Simulation summary

In the lab, ScCrO3 (Pnma) shows an ordered moment of 2.7 μB (for Cr, 1.5 K, neutron powder diffraction).
Q: What does LDA give for perovskite scandium chromite (remark: not the ground state)?
A: The largest spin moment on one atom is 2.898 μB.

Task: estimate the LDA result for the (10-10) surface of delafossite CuGaO2 (R-3m) (6.0 Å film).
Answer: work function 6.24 eV